Calculated properties

Experimentally, AgAlSe2 (I-42d) has a band gap of 2.55 eV. According to HSE06, AgAlSe2 (R-3m) has a calculated band gap of 1.04 eV. As measured, Mg0.5Zn0.5O (alloy) has a band gap of 4.5 eV (film). According to MVS, ordered Mg0.5Zn0.5O (#166) (+0.8% axial strain in the [0001] direction) has a calculated band gap of 3.17 eV. According to HSE06, Cu2InGaS4 (#82) (in the unit cell of Cu2InGaSe4) has a calculated band gap of 2.38 eV. At the HSE06+D3 level, ZrTeHCl (#160) shows a calculated band gap of 2.24 eV.